First-principles data

[DFT-r2SCAN] TmFe2Te4 (P-3m1, no. 164): formation energy = -0.55 eV/atom
[DFT-r2SCAN] LaMnSi2 (Cmcm, no. 63): average volume per atom = 19.6 Å³/atom [measured: volume 18.86 Å³/atom (293 K, diffraction)]
[r2SCAN+rVV10] Pt2TeSe4 (C2/m, no. 12): mass density = 8.72 g/cc, energy relative to competing phases = 28 meV/atom, cohesive energy per atom = 4.00 eV/atom, D(E_F) = 0.08 per eV per atom
[DFT-r2SCAN] Co5Ge (R32, no. 155): mass density = 9.18 g/cc, energy relative to competing phases = 70 meV/atom, cohesive energy per atom = 4.55 eV/atom, D(E_F) = 0.96 per eV per atom
[DFT-PBEsol] TaMnFe2OsGe (Cmc21, no. 36): magnetic polarization (J = μ_0M) from PBEsol = 1.03 T
[r2SCAN+U] NiMnAl2O6 (R3, no. 146): mass density = 4.87 g/cc, energy relative to competing phases = 53 meV/atom
[DFT-r2SCAN] HgZnF4 (Cmc21, no. 36): calculated E_g (direct) = 1.88 eV
[r2SCAN+U] SrCo2GeO6 (Ama2): formation energy = -1.93 eV/atom
[DFT-r2SCAN] SiAs2Se5 (P-1, no. 2): magnetic moment per atom = 0.00 Bohr magnetons per atom
[DFT-HSE06] Sr2LaSbO6 (P21/c, no. 14): calculated E_g (direct) = 5.72 eV, calculated fundamental gap including spin–orbit effects = 5.51 eV
[DFT-r2SCAN] Al2Hf3N5 (C2/m, no. 12): formation energy = -1.51 eV/atom
[DFT-r2SCAN] Ba3YWAs5 (P-1, no. 2): calculated E_g (direct) = 0.66 eV
[r2SCAN+rVV10] LaSbSe (C2/m, no. 12): G = 41 GPa, Young's modulus E = 102 GPa
[DFT-r2SCAN] Ir2Zn3Sn5 (C2/c): average volume per atom = 21.0 Å³/atom
[derived from r2SCAN and from the RPA on the volume (on r2SCAN's orbitals)] AgAlI4 (I-4, no. 82): RPA contraction = 7.0 %
[r2SCAN+rVV10] Pr6CoBr10 (P-1, no. 2): G = 10 GPa, Young's modulus E = 26 GPa
[DFT-r2SCAN] LaMnNi2 (Cmcm): formation energy = -0.21 eV/atom
[DFT-r2SCAN] Ti8MnCu7 (P4mm, no. 99): highest magnetic moment on any atom = 3.73 Bohr magnetons, spontaneous magnetization = 0.00 T, absolute DOS spin polarization at E_F = 0.00 %, ferromagnetic stabilization energy relative to the lowest competing magnetic order = -9 meV per magnetic atom
[DFT-r2SCAN] Ba2ZrO3 (Immm, no. 71): magnetic moment per atom = 0.00 Bohr magnetons per atom
[DFT-r2SCAN] Cu4ZnO3 (P2/m, no. 10): magnetic moment per atom = 0.01 Bohr magnetons per atom
[DFT-HSE06] Be2SiSe4 (I-4, no. 82): calculated band gap = 2.82 eV
[DFT-r2SCAN] ZrSi2O6 (P-31m, no. 162), (10-11) face: specific surface energy = 1.43 J/m^2
[r2SCAN+U] Zn5Fe2O8 (R3m, no. 160): G = 49 GPa, Young's modulus E = 134 GPa
[DFT-r2SCAN] Li3CoPt4 (I4/mmm): mass density = 13.50 g/cc, energy relative to competing phases = 70 meV/atom, cohesive energy per atom = 4.49 eV/atom, D(E_F) = 0.32 per eV per atom
[DFT-HSE06] K6CaPbSc4S12 (P-1, no. 2): formation energy = -1.67 eV/atom
[DFT-r2SCAN] SmCoSi2 (Cmcm), (061) surface, no spin: work function φ = 3.87 eV
[r2SCAN+rVV10] GeSe2 (Pmc21): formation energy = -0.26 eV/atom [measured: GeSe2 (P21/c): formation enthalpy -102 kJ/mol (by combustion calorimetry in fluorine)]
[r2SCAN+U] K2Fe2VO5(PO4) (C2/m, no. 12): bulk elastic modulus = 35 GPa
[DFT-HSE06] NaNiF3 (Pnma): calculated E_g (direct) = 6.28 eV
[r2SCAN+DMFT at 600 K] KSrNbVO6 (Fddd), double counting: following, bands: r2scan, kelvin: 600: magnetic-ion contribution to the states at the poorer edge of the DMFT gap (0 if there is no gap or a wide band sets it) = 0.00 %
[r2SCAN+rVV10] ThCu5Sb3 (P21/m, no. 11): mass density = 8.68 g/cc, energy relative to competing phases = 104 meV/atom, cohesive energy per atom = 4.15 eV/atom, D(E_F) = 0.26 per eV per atom
[r2SCAN+rVV10] BiP2O6F (P-1): average volume per atom = 13.1 Å³/atom